Q: What does HSE give for the (010) surface of Cs3NaTe4 in Immm (9.7 Å film)?
A: The computed band gap is 0.00 eV.

Task: estimate the r2SCANh result for Se at the I position in AgFeI4 in No. 82 (with 25% selenium) (remark: not the ground state).
Answer: total magnetization of the cell 4 μ_B and highest spin magnetic moment among all atomic sites 3.609 μ_B

Task: estimate the rVV10 result for ScIrSn in No. 129.
Answer: average DOS within approximately ±0.4 eV of the Fermi level 0.401 states/eV per atom

Task: estimate the GGA-PBEsol result for the (100) surface of NbRhAu in I4mm (8.4 Å film).
Answer: WF 4.49 eV

Q: What does TASK give for Sn substituting for Ta in TaMoN in P4/nmm (1 in 8)?
A: The average DOS within approximately ±0.4 eV of the Fermi level is 0.268 states/eV per atom.

Q: What does evGW@r2SCAN give for GaAl2N3 in No. 9?
A: The computed band gap is 5.06 eV.
Experiment gives GaAl2N3 (alloy, P63mc) a band gap of 4.87 eV (film, optical transmittance and reflectance).

Task: estimate the GGA-PBEsol result for a neutral Zr vacancy in HfZrGe2 in No. 166 (pure-element reservoirs, 28-atom supercell).
Answer: energy of formation 4.30 eV

Q: What does GGA-PBEsol give for Ga at the Al position in Pt2PdAl in No. 69 (1-in-8 replacement)?
A: The average DOS within approximately ±0.4 eV of the Fermi level is 0.559 states/eV per atom.

Task: estimate the GGA-PBEsol result for Cd2HgZn3Te6 in No. 157.
Answer: hole effective mass (harmonic mean over directions) 0.140 m_0, G_H 17.41 GPa, aggregate Young's modulus Y (VRH) 46.22 GPa, frequency of the highest optical mode at Γ in the computed cell 174.9 1/cm, E_mix (ref. CdZnTe2 and HgZnTe2, both P3m1) 0.581 meV atom⁻¹ and ν_VRH 0.328

Task: estimate the GGA-PBEsol result for a (1 0 0)-oriented surface of YTaO4 in No. 109 (slab thickness = 10.4 Å).
Answer: computed smallest valence-to-conduction band gap at the same k-point 2.882 eV
Experiment gives bulk YTaO4 (C2/c) a band gap of 5.0 eV (transmittance).

Q: What does GGA-PBEsol give for a (1 1 0)-oriented surface of Bi2OSF2 in No. 26 (slab thickness = 3.4 Å)?
A: The electron affinity is 4.08 eV.

Task: estimate the LDA result for TaNi6Ga in No. 123.
Answer: average DOS within approximately ±0.4 eV of the Fermi level 0.420 states/eV per atom